Calculated properties

[r2SCAN+U] monoclinic Ni₃Ti₅GeO₁₅ (P2₁, monoclinic): bulk modulus K = 185 GPa
[r2SCAN+rVV10] monoclinic Rb₃BAs₂ (C2/c, monoclinic): bulk modulus K = 17 GPa
[r2SCAN+rVV10] La₂Zr₂O₇ pyrochlore: bulk modulus K = 173 GPa [observed: bulk modulus = 168 GPa (powder, synchrotron XRD in a diamond anvil cell)]
[r2SCAN meta-GGA] hexagonal TmMg₇B₁₆ (P6/mmm, hexagonal): bulk modulus K = 156 GPa